DFT results

crystal, symmetry, case, method, remark, result, measured
W3MoSe2S6, P63/mmc, interstitial H, "the study of a defect (r²SCAN+rVV10, against HSE06's band edges)", -, "defect formation energy E_f (EF at midgap, most favorable chemical potentials) 2.04 eV", -
Ti2TaAuC2, P63/mmc, (0001) surface, r2SCAN, -, surface energy per unit area 1.70 J/m2, -
triclinic Al(SO4)F, P-1, (110) face, r2SCAN, -, ionization potential (IP) 9.29 eV, -
Hf2TaO5N, P21/c, -, HSE06, -, computed minimum vertical gap between the valence and conduction bands 4.51 eV; density ρ 10.36 g/cm^3; formation energy with respect to competing phases 36 meV per atom, -
CsZr16Se18, Pmm2, -, r2SCAN, -, maximum local moment m_max 0.33 μB; μ_0M_s 0.00 T; spin polarization ratio at the Fermi energy (absolute value) 0.00 %; energy change from FM to the most stable non-FM ordering -14 meV per magnetic atom, -
monoclinic In3AsSe3, Cm, (001) face, r2SCAN, perhaps lowered by a distortion, surface energy per unit area 0.43 J/m2, -
tetragonal LaReOsSi2, I-4m2, (001) face, r2SCAN, -, electron work function 2.18 eV, -
rhombohedral MgSiN2, R-3m, -, r2SCAN, -, atomic volume 8.4 Å^3/atom, -
rhombohedral TlTaO3, R3m, -, r2SCAN, -, net spin moment 0.00 μB/atom, -
rhombohedral Ba2BiI, R-3m, (0001) face, r2SCAN, -, surface energy per unit area 0.26 J/m2, -
trigonal K2GeF6, P-3m1, -, r²SCAN+rVV10, -, self-trapping energy EST for electrons 1.47 eV; separation between the self-trapped electron level and the bottom of the conduction band 3.98 eV; electron polaron migration barrier 1.00 eV, -
Y7Mg13, P4/nmm, -, r2SCAN, -, atomic volume 25.7 Å^3/atom, -
tetragonal Ba3Ta4O12, I4/mmm, -, r2SCAN, -, specific surface energy of the easiest face in its most favourable termination 0.51 J/m2; work function of the most stable termination of the lowest-energy surface 1.37 eV, -
rhombohedral Zr3Hg2N2, R-3m, (0001) face, r2SCAN, -, surface energy per unit area 0.81 J/m2, -
monoclinic GeO2, C2/c, -, HSE06, -, computed minimum vertical gap between the valence and conduction bands 5.48 eV; density ρ 4.10 g/cm^3; formation energy with respect to competing phases 16 meV per atom, "GeO2 (phase not stated): density = 4.228 g/cm³ (given as specific gravity); GeO2 (rutile, P42/mnm): band gap = 4.68 eV (10 K, optical absorption)"
rhombohedral NiCoCrNbO6, R-3, -, HSE06, -, computed minimum vertical gap between the valence and conduction bands 3.60 eV; computed fundamental gap including spin–orbit effects 3.51 eV, -